Computed values

ordered Ta0.5Nb0.5P (Imm2, no. 44) (Imm2 configuration, 33% heteroatomic pairs) was studied in LDA, where its volume equals 15.3 Å³/atom.
Within LDA, orthorhombic Ag2Se (biaxial ε_∥ = +0.75%, (001) plane) (remark: doubtful: it relaxed to a cell whose proportions differ from the given one's by over 8%) is found to have a volume of 18.8 Å³/atom. Measurements on unstrained Ag2Se (P212121) find a volume of 19.80 Å³/atom (diffraction).
YbPbS2 (R-3m, no. 166) was studied in PBEsol, where its volume equals 23.7 Å³/atom.
ZnSnN2 (Pm, no. 6) was studied in PBE, where its volume equals 14.1 Å³/atom.
Within SevenNet-0 (machine-learned potential), ordered Sn0.25Ge0.75Se0.25Te0.75 (Cm, no. 8) (biaxial ε_∥ = -1%, (001) plane) is found to have a volume of 28.3 Å³/atom.
YNbCS (R3m) was studied in PET-MAD-S 1.6 (machine-learned potential), where its volume equals 15.9 Å³/atom.
Within PBE, Cd5Hg2SeTe6 (Imm2, no. 44) (biaxial ε_∥ = +3%, (001) plane) is found to have a volume of 36.0 Å³/atom.
Pd3Ni5 (Pm) (-2.4% biaxial strain in the (001) plane) was studied in PBEsol, where its volume equals 11.9 Å³/atom.
Within PBEsol, Sr2SnTiO6 (P4/mmm) is found to have a volume of 12.6 Å³/atom.
ordered PbSnSeTe0.5S0.5 (P4/mmm, no. 123) was studied in PET-MAD-S 1.6 (machine-learned potential), where its volume equals 29.3 Å³/atom.
K2TaSbO6 (P4/mmm, no. 123) was studied in PET-OMat-S (machine-learned potential), where its volume equals 13.0 Å³/atom.
Hf3ZrS3Se5 (P3m1) was studied in vdW-DF-C09, where its volume equals 23.5 Å³/atom.
Within MACE-MPA-0+D3(BJ) (machine-learned potential), MgHg3Zn2S6 (P3m1, no. 156) is found to have a volume of 23.1 Å³/atom.
GaY2N3 (P3m1) was studied in PET-OMAD-S (machine-learned potential), where its volume equals 15.7 Å³/atom.
ordered PbHf0.5Zr0.5O3 (R3m, no. 160) (uniaxial strain ε = +0.5% along [11-20]) was studied in PBEsol, where its volume equals 14.3 Å³/atom.
Within PET-OMAD-S (machine-learned potential), InSbPAs (Pmm2) (+1.5% biaxial strain in the (010) plane) is found to have a volume of 22.7 Å³/atom.